First-principles data

rhombohedral Sb2Se3, sheet, 2 monolayers by r²SCAN+rVV10 => electron affinity 4.88 eV [observed: Sb2Se3 (Pnma): electron affinity = 4.15 eV]
wurtzite GaP (space group P63mc, hexagonal), (11-20) surface plane, thickness t = 7.8 Å by HSE06@PBE => electron affinity 3.54 eV [observed: GaP (zincblende, F-43m): electron affinity = 3.8 eV (298 K)]
α-SnO (space group P4/nmm), sheet, 2 layers by PBE+D3 => electron affinity 3.49 eV [observed: SnO (P4/nmm): electron affinity = 3.8 eV (printed film about 4 nm thick, UPS)]
α-GeSe, sheet, 4 monolayers by LDA => electron affinity 3.99 eV [observed: GeSe (Pnma): electron affinity = 4.27 eV (ionisation energy less the band gap)]
hexagonal InGaO3 (space group P63/mmc), (10-10) surface, 8.6 Å film by PBE => electron affinity 4.83 eV
zinc-blende SiGe (space group F-43m), (110) surface, 11.8 Å film, hydrogen-capped by LDA => electron affinity 3.70 eV
Sn2KAsBr2 (space group P-6m2, hexagonal), (11-20) surface plane, thickness t = 4.2 Å by PBEsol => electron affinity 3.26 eV
Ga2Te3 (space group Cc, monoclinic), (010) surface plane, thickness t = 12.9 Å by PBEsol+D3 => electron affinity 4.38 eV
SnHf2S5O, sheet by PBE (remark: doubtful) => electron affinity 5.18 eV
Al2GaInO6 (space group P-3m1, trigonal), (10-10) surface plane, thickness t = 8.2 Å by PBE+D3(BJ) => electron affinity 4.45 eV
InTe (space group R3m, rhombohedral), sheet, thickness 1 layer by LDA => electron affinity 4.25 eV
NbLaBa2O6 (space group C2/m, monoclinic), (010) surface plane, thickness t = 12.3 Å by HSE06 => electron affinity 2.24 eV